Computed values

## Sr3MoO6 (space group C2/m), -2.25% uniaxial strain along [010], other dimensions held
evGW0@r²SCAN results
calculated E_g (direct): 4.510 eV

## Fe5Co2Pt (space group No. 160), +4.5% biaxial strain in the (0001) plane
DFT (PBEsol) results
average volume per atom: 12.5 A^3/atom

## MnFeCo3Ni3 (space group No. 66), +2% biaxial strain in the (001) plane
MACE-MPA-0 (machine-learned potential) results
average volume per atom: 11.5 A^3/atom

## Cs3NaTe4 (space group Immm), -0.8% uniaxial strain along [001]
DFT (PBEsol) results
average volume per atom: 46.9 A^3/atom

## kesterite CZTSe, -3% uniaxial strain along [100]
hybrid DFT (HSE06) results
calculated bandgap: 0.75 eV
experiment: unstrained Cu2ZnSnSe4 (I-4): band gap = 1.0 eV

## Ca2ZnS3 (space group No. 164)
WC results
orientationally averaged effective hole mass (harmonic average): 0.497 m_0
C12: 59.24 GPa
C13: 49.17 GPa
C33: 121.0 GPa

## Tl2SeCl4Br2 (space group No. 139), +3% biaxial strain in the (001) plane, other dimensions held
DFT (r2SCAN) results
orientationally averaged effective hole mass (harmonic average): 2.115 m_0
strain energy: 5.158 meV/atom
average in-plane stress (tensile positive): 1.022 GPa

## A15 V3Pt, +2% biaxial strain in the (001) plane
DFT (r2SCAN) results
average volume per atom: 14.1 A^3/atom
experiment: unstrained V3Pt (Pm-3n): volume = 13.89 Å³/atom (diffraction)

## Rh2Co3 (space group No. 139), at 6 GPa
DFT (PBEsol) results
average DOS within approximately ±0.2 eV of the Fermi level: 1.316 states/eV per atom
spin polarisation of the electronic states near the Fermi level: -19.87 %
maximum local spin moment: 1.621 μB
magnetocrystalline anisotropy energy (positive for an easy axis): -0.089 meV/atom
MAE per unit volume (positive for easy-axis anisotropy): -1.241 MJ/m³
local orbital moment on the most magnetic species: 0.061 μB

## CaWSe4 (space group No. 88)
DFT (PBEsol) results
aggregate shear-wave velocity V_S: 1.188 km s⁻¹
θ_D from the mean sound velocity: 134.3 K

## LaRh3B (space group No. 221)
WC results
average DOS within approximately ±0.2 eV of the Fermi level: 0.734 states/eV per atom
Voigt–Reuss–Hill shear modulus: 71.49 GPa
Young's modulus (Voigt–Reuss–Hill average): 189.9 GPa
C11: 319.3 GPa
C12: 116.3 GPa
C44: 56.36 GPa

## Cs6BiSbSe6 (space group No. 160)
DFT (r2SCAN) results
CBM effective mass: 0.66 m_0

## HfTiSi (space group P4/nmm)
PET-MAD-S 1.6 (machine-learned potential) results
ΔE_f: -0.77 eV atom⁻¹

## L10 PtFe (space group P4/mmm)
PET-OMat-S (machine-learned potential) results
remark: not the ground state
average volume per atom: 13.0 A^3/atom
experiment: volume = 13.70 Å³/atom (diffraction)

## tetragonal scheelite bismuth orthovanadate, +1.6% biaxial strain in the (001) plane
DFT (LDA) results
calculated E_g (direct): 2.249 eV

## V5Pt (space group No. 12)
DFT (PBEsol) results
average DOS within approximately ±0.2 eV of the Fermi level: 0.763 states/eV per atom
Voigt–Reuss–Hill shear modulus: 84.69 GPa
Young's modulus (Voigt–Reuss–Hill average): 225.8 GPa
isotropic Poisson ratio (VRH): 0.333
longitudinal wave speed c_L in a polycrystal: 5.986 km s⁻¹
aggregate shear-wave velocity V_S: 2.995 km s⁻¹